r²SCAN gives Cs2RbInF6 in Fm-3m a density of 4.55 g/cm³, an energy above competing phases of -17 meV/atom and a cohesive energy of 3.97 eV/atom.
r2SCAN+rVV10 gives Li2CuAs in F-43m a density of 4.89 g/cm³, an energy above competing phases of 39 meV/atom and a cohesive energy of 3.14 eV/atom.
r2SCAN+rVV10 predicts that SrNi3Ge2 in P63/mmc, no. 194 has a density of 6.92 g/cm³, an energy above competing phases of 2 meV/atom, a cohesive energy of 4.60 eV/atom and a states at Fermi level of 0.43 per eV per atom.
r2SCAN+rVV10 gives BiThTe in Cmcm, no. 63 a formation energy of -1.1 eV/atom.
PBEsol, fully quasi-harmonic gives TaH2 in P63mc, no. 186 a mean linear thermal expansion at 300 K in the full quasi-harmonic approximation by PBEsol of 5.5 10⁻⁶/K.
HSE06 gives MgSc2S4 in Imma, no. 74 a calculated least direct gap of 2.00 eV, a density of 2.85 g/cm³ and an energy above competing phases of 49 meV/atom. When MgSc2S4 (Fd-3m) is measured, the band gap is 3.0 eV (powder, 300 K, optical).
PBEsol gives Ca3Ag3TlP2 in P-62m, no. 189 a volume of 21 Å³/atom.
r2SCAN+rVV10 gives Tl5Te3 in I4/mcm a net magnetic moment of 0.0 μB/atom.
vdW-DF-cx predicts that Ge5Te4I2 in Cm, no. 8 has an energy above competing phases of 15 meV/atom.
r²SCAN predicts that Rb5Na7Lu4F24 in P2 has a density of 4.56 g/cm³, an energy above competing phases of 38 meV/atom and a cohesive energy of 4.77 eV/atom.
r²SCAN predicts that PbGe2S4 in Ama2 has an electronic permittivity of 7.92.
r²SCAN gives RuIrP in F-43m, no. 216 a density of 12.75 g/cm³, a cohesive energy of 6.04 eV/atom and a states at Fermi level of 0.81 per eV per atom.
r²SCAN predicts that Hg2WO4 in C2/c, no. 15 has a volume of 16 Å³/atom.
r²SCAN predicts that Na3Sm2(BO3)3 in Ama2 has an electronic permittivity of 3.00, a lowest optical vibration at Γ of 62 cm⁻¹, a highest vibration at Γ, with the longitudinal shift of 1399 cm⁻¹ and a mean frequency of the polar vibrations of 111 cm⁻¹.
r²SCAN predicts that RhO2 in P42/mnm (remark: the magnetic order is undecided) has a net magnetic moment of 0.2 μB/atom.
r2SCAN+U predicts that Nd2CoAlO6 in P21/c, no. 14 has a density of 7.33 g/cm³ and an energy above competing phases of -6 meV/atom.
r2SCAN+rVV10 predicts that CaHgOCl2 in C2/m, no. 12 has a bulk modulus of 38 GPa.
r²SCAN gives RbMoO3(OH) in P1 a density of 3.93 g/cm³, an energy above competing phases of 62 meV/atom and a cohesive energy of 4.79 eV/atom.
r2SCAN+rVV10 gives VSeS3 in P-1 a holes' distance to the next band at their edge of 0.06 eV, an electrons' least distance to the next band, among the states near their edge of 0.04 eV and a least vertical distance from the holes' band to the next, near its edge of 0.02 eV.
PET-MAD, anharmonic (SCPH), static frequency at 300 K, on a structure that the potential relaxed and DFT didn't predicts that CsAl2OF5 in I-4m2, no. 119 (temperature: 300) has a static frequency of the lowest optical mode at Γ at 300 K by SCPH in a learned potential of 70 cm⁻¹.
r2SCAN+U predicts that BeNiF6 in R-3, no. 148 has a density of 4.11 g/cm³ and an energy above competing phases of 103 meV/atom.
r2SCAN+D4 gives BiPSeS3 in P-1, no. 2 a formation energy of -0.3 eV/atom.
r2SCAN+rVV10 gives K6CdTe4 in P63mc, no. 186 a lowest optical vibration at Γ of 38 cm⁻¹, a highest vibration at Γ, with the longitudinal shift of 166 cm⁻¹ and a mean frequency of the polar vibrations of 104 cm⁻¹.
r²SCAN gives Mg2Ir3As in P63/mmc, no. 194 a formation energy of -0.4 eV/atom.
r2SCAN+rVV10 gives La2NiBi4 in Amm2, no. 38 (spin polarization neglected) a calculated band gap of 0.0 eV.
r²SCAN gives LuAlO3 perovskite a calculated band gap of 6.8 eV.
PBE gives CsCu3S3 in P-62m a volume of 33 Å³/atom.
r2SCAN+rVV10 predicts that Zr2SiSb3 in P4/nmm has a share of sunlight that a flat surface absorbs of 47 %, a plasmonic quality −ε1/ε2 at 633 nm of 0.00 and a reflectance at 633 nm of 54 %.
r2SCAN with independent particles and HSE06's gap, at long wavelengths gives CsLuO2 in I-42d, no. 122 (gap: HSE06, wavelength: 589, thickness: 500) a long-wave refractive index by independent particles of 1.78 and a long-wave birefringence by independent particles of 0.018.
r²SCAN gives LaNiAl4 in Cmcm, no. 63 a phonon-limited resistivity at 300 K of 24 μΩ cm.
r2SCAN+rVV10 gives Sn2Sb2Te5 in P-3m1, no. 164 a density of 6.39 g/cm³, an energy above competing phases of 1 meV/atom and a cohesive energy of 2.98 eV/atom.
isotropic Eliashberg theory in PBEsol gives NaAuBi in F-43m, no. 216 a superconducting temperature by isotropic Eliashberg theory of 0.0 K.